DFT results

HSE06 run on B20 PtAl in P213, +0.8% biaxial strain in the (111) plane finished: volume = 14.6 Å³/atom
PET-OMat-S (machine-learned potential) run on ZnBeGe2P2As2 in P1, no. 1 finished: volume = 20.4 Å³/atom
r2SCAN run on Li2AgNa3Sb2 in P3m1, no. 156 finished: volume = 23.8 Å³/atom
N12 run on GaIn4As3Sb2 in R3m, no. 160, at 1.5 GPa finished: volume = 28.8 Å³/atom
PET-OMat-S (machine-learned potential) run on ordered Si0.5Ge0.25Sn0.25 in Fmm2, no. 42, +0.5% uniaxial strain along [001] finished: volume = 26.1 Å³/atom
PBEsol run on MgLaMn2Al in I-4m2 finished: volume = 18.8 Å³/atom
TM run on Sn5Si2C in P3m1, at 2 GPa finished: volume = 24.7 Å³/atom
PET-OMAD-S (machine-learned potential) run on PbMgCs2Te4 in I-42m, no. 121 finished: volume = 38.2 Å³/atom
PBEsol run on Au2RbPSe4 in I222, no. 23, at 1.5 GPa finished: volume = 26.0 Å³/atom
HSE06 run on BeMn3Ta2 in R-3m, no. 166 finished: volume = 12.3 Å³/atom
SevenNet-l3i5 (machine-learned potential) run on IrLi in P-6m2, no. 187 finished: volume = 13.6 Å³/atom; vs measured: volume 13.36 Å³/atom (diffraction)
r2SCAN run on strontium monoxide (SrO) in P63/mmc, no. 194, started as wurtzite finished: volume = 20.3 Å³/atom; vs measured: SrO (Fm-3m): volume 14.99 Å³/atom (diffraction)